At the r²SCAN level, LuSn2 (Cmcm) shows an average volume per atom of 25.0 Å³ per atom.
According to r²SCAN, NiSb2O4 (P4_2/mbc, no. 135) has an average volume per atom of 15.0 Å³ per atom. In experiments on it, the volume is 14.79 Å³/atom (diffraction).
At the r²SCAN level, BaRuTeO6 (P312, no. 149) shows an average volume per atom of 15.4 Å³ per atom.
At the r2SCAN+rVV10 level, MgZn2Se3 (Imm2) shows an average volume per atom of 23.6 Å³ per atom.
According to r2SCAN+rVV10, CaLaGa2 (Amm2, no. 38) has an average volume per atom of 26.9 Å³ per atom.
According to r²SCAN, La2ZnSb4 (P-4m2, no. 115) has an average volume per atom of 28.9 Å³ per atom.
According to r²SCAN, Hf(SeO4)2 (Pnma, no. 62) has an average volume per atom of 13.0 Å³ per atom.
At the r²SCAN level, Ca5Zn3 (I4/mcm, no. 140) shows an average volume per atom of 29.4 Å³ per atom.